Calculated properties

Ba2BiInSe5 (space group No. 36) by HSEsol → calculated least direct gap 2.09 eV
fluorite ThO2, r2SCAN-optimized structure by DD-r²SCANH with spin-orbit coupling → calculated least direct gap 6.99 eV; vs expt.: band gap 5.75 eV
Ca2AlNbO6 (space group No. 14) by DFT-PBE → calculated least direct gap 3.62 eV
chalcopyrite CuAlSe2 by r²SCANh → calculated least direct gap 2.24 eV; vs expt.: band gap 2.67 eV (chalcopyrite, 298 K)
rhombohedral CsGeBr3 (space group No. 160) by revPBE (remark: it relaxed far from the starting structure) → calculated least direct gap 2.62 eV
CuFeS2 (space group I-42d) by B3LYP → calculated least direct gap 1.96 eV; vs expt.: CuFeS2 (I-42d): smallest direct gap 0.76 eV (film, spectroscopic ellipsometry)
Fe2TiO4 (space group Imma) by r²SCANh → calculated least direct gap 0.65 eV; vs expt.: Fe2TiO4 (Fd-3m): band gap 2.2 eV
CsLu7S11 (space group No. 64) by DFT-HSE06 → calculated least direct gap 2.98 eV
orthorhombic LaGaO3, r2SCAN-optimized structure by CAM-B3LYP → calculated least direct gap 8.62 eV; vs expt.: band gap 4.4 eV
γ-Si3N4 by MS2 → calculated least direct gap 3.90 eV; vs expt.: band gap 5.05 eV (γ, spinel, direct)
Ruddlesden-Popper Ba3Zr2S7 (space group No. 136) by HSE06+D3 → calculated least direct gap 1.67 eV; vs expt.: band gap 1.28 eV (single crystal, 295 K, photoluminescence peak)
K3YF6 (space group P21/c) by r²SCAN0 → calculated least direct gap 10.08 eV
B6P (space group No. 166) by revPBE → calculated least direct gap 2.52 eV
chalcopyrite CdGeP2, r2SCAN-optimized structure by r²SCANh → calculated least direct gap 1.74 eV; vs expt.: band gap 1.72 eV (chalcopyrite, 298 K, direct)
cassiterite (SnO2), r2SCAN-optimized structure by CAM-B3LYP → calculated least direct gap 5.94 eV; vs expt.: optical gap 3.63 eV (powder, diffuse reflectance)
hexagonal InGaO3, r2SCAN-optimized structure by G0W0 from r²SCAN, plus r²SCAN's shift by spin-orbit coupling → calculated least direct gap 3.94 eV; vs expt.: InGaO3 (β-Ga2O3 type, C2/m): band gap 3.3 eV (approximate)
B1 BaTe, geometry: r2SCAN-rVV10 by DFT-HSE06 → calculated least direct gap 2.71 eV
high-temperature Ru2Ge3, r2SCAN-optimized structure by B3LYP → calculated least direct gap 1.22 eV; vs expt.: band gap 0.34 eV (tetragonal high-temperature phase, high-temperature phase, gap derived from resistivity, resistivity vs temperature)
chalcopyrite LiInTe2 (space group I-42d) by rev-vdW-DF2 → calculated least direct gap 1.34 eV; vs expt.: band gap 1.46 eV (chalcopyrite)
melilite-type Sr2MgSi2O7, r2SCAN-optimized structure by DD-r²SCANH with spin-orbit coupling → calculated least direct gap 8.76 eV
BiO(IO3) (space group No. 29), geometry: r2SCAN-rVV10 by DD-RSH-CAM with spin-orbit coupling → calculated least direct gap 4.28 eV
Ba2B6O9(OH)4 (space group No. 4) by HSE06+D3 → calculated least direct gap 7.37 eV
Gd(NO3)(OH)2 (space group No. 4), geometry: r2SCAN-rVV10 by LC-ωPBE → calculated least direct gap 11.40 eV
Ba2HgS5 (space group No. 62), geometry: r2SCAN-rVV10 by PBEsol-1/2 → calculated least direct gap 1.81 eV